Simulation summary

DFT-r2SCAN predicts that Zr3Cu5 (I4/mmm) has a mean atomic volume of 15.8 A^3/atom.

DFT-r2SCAN gives AgNiO3 (R-3) a ΔHf of -0.53 eV atom⁻¹.

DFT-r2SCAN predicts that La3MoN5 (P4/ncc) (spin-paired calculation) has a mean atomic volume of 16.0 A^3/atom.

DFT-r2SCAN gives TcMn2Fe (Pmmm) a mean atomic volume of 13.5 A^3/atom.

the RPA on a reaction (on r2SCAN's orbitals) predicts that NaCl-type MnN (reaction: uptake_O2) has an exothermicity of O2 uptake (RPA) of 5.92 eV per molecule.

r2SCAN+rVV10 predicts that MgGeS3 (C2221) (no spin) has a D_calc of 2.72 g/cc and a cohesive energy per atom of 3.91 eV atom⁻¹.

rev-vdW-DF2 gives SiNBr (Pca21) a mean atomic volume of 19.1 A^3/atom.

DFT-HSE06 predicts that Ti3O5 (C2/c) has a calculated minimum direct band gap of 1.93 eV, a D_calc of 3.61 g/cc and an energy relative to competing phases of 89 meV atom⁻¹. In experiments on it, the density is 4.35 g/cm³ (γ, monoclinic, X-ray density). In experiments on Ti3O5 (C2/m), the band gap is 0.14 eV.

DFT-r2SCAN predicts that SrLaAl (Cmcm) has a ΔHf of -0.25 eV atom⁻¹.

r2SCAN+rVV10 gives CuCF6 (P21) a maximum magnetic moment on an individual atom of 0.74 Bohr magnetons, a magnetization of 0.00 T and an energy of the lowest non-ferromagnetic order relative to the ferromagnetic state of -29 meV per magnetic atom.

DFT-r2SCAN predicts that the (210) surface of SrSi2 (Pnma) has a surface formation energy of 0.54 J/m².

DFT-r2SCAN gives W4B (Imm2) a mean atomic volume of 13.8 A^3/atom.

DFT-r2SCAN gives Zr2CrAg (P4/n) a calculated E_gap of 0.00 eV.

DFT-r2SCAN predicts that TiWN3 (Pnma) has a ΔHf of -0.94 eV atom⁻¹.

r2SCAN+U predicts that Ti2VO6 (Ima2) has a total magnetic moment per atom of 0.11 μB/atom.

r2SCAN+U+rVV10 gives Mn(O2)(SO4)·7H2O (P-1) a bulk modulus of 28 GPa.

DFT-r2SCAN gives VNiC (P-3) (remark: the magnetic order is undecided) a total magnetic moment per atom of 0.21 μB/atom.

r2SCAN+U gives Li2FeO3 (C2/m) a mean atomic volume of 8.6 A^3/atom.

r2SCAN+rVV10 gives TiWO5 (P-1) a D_calc of 5.91 g/cc, an energy relative to competing phases of 18 meV atom⁻¹ and a cohesive energy per atom of 6.70 eV atom⁻¹.

r2SCAN+rVV10 gives P4S10 (Cc) a ΔHf of -0.18 eV atom⁻¹. Measurements on P4S10 (P-1) find a formation enthalpy of -364 kJ/mol (298 K).

the learned potential PET-MAD, at its own relaxed structure and not DFT's predicts that Ag2RhHfO5 (P21/m) has an equilibrium volume predicted by a machine-learned interatomic potential of 13.09 A^3/atom, a MLIP formation energy (MLIP-relaxed structures) of -1.493 eV atom⁻¹ and a formation energy with respect to competing phases, with relaxations and energies from the same ML interatomic potential of 143 meV atom⁻¹.

r2SCAN+U gives ScMo2(BO3)3 (P-3c1) a calculated E_gap of 3.52 eV.

DFT-r2SCAN gives GaHf2O4 (Pm) a ΔHf of -3.17 eV atom⁻¹.

r2SCAN+rVV10 gives millerite-type NiSe a mean atomic volume of 15.7 A^3/atom. When NiSe (P63/mmc) is measured, the volume is 15.51 Å³/atom (diffraction).